CsCl-type ScRu, (110) surface plane, 4.5 Å film
functional: PBE
work function: 4.02 eV

rock-salt BaSe [Fm-3m], (001) surface, 16.7 Å film
functional: r²SCAN
surface energy σ: 0.34 J/m²

anti-CdCl2-type yttrium hypocarbide, (11-20) surface plane, 7.2 Å film
functional: r²SCAN
work function: 2.81 eV
lab value: Y2C (R-3m): work function 2.9 eV (polycrystal, photoelectron spectroscopy)

1T-platinum(IV) selenide, two-dimensional structure, 2 layers
functional: LDA
remark: doubtful: it includes the strain energy of another functional's geometry
cleaving energy: 0.52 J/m²

In4PAs3 [R3m], neutral vacant indium site (Va_In) (site 4 of 4), 32-atom cell
functional: PBE
mean radial shift ⟨Δr⟩ of the defect's first neighbours (negative if inward): -0.230 Å
maximum host-atom displacement: 0.247 Å

Hf2Ta2VC5 [R3m], carbon-site nitrogen (N_C) (site 4 of 5), 20% N
functional: WC
density of states within about 0.4 eV of the Fermi energy: 0.306 states/eV per atom

Mg4SnGeO4Se4 [Cm]
functional: LDA
cell volume per atom: 20.0 A^3/atom

brezinaite (Cr3S4) [C2/m], (001) surface, 16.2 Å film
functional: PBEsol
remark: doubtful: it includes the strain energy of another functional's geometry
surface energy σ: 1.21 J/m²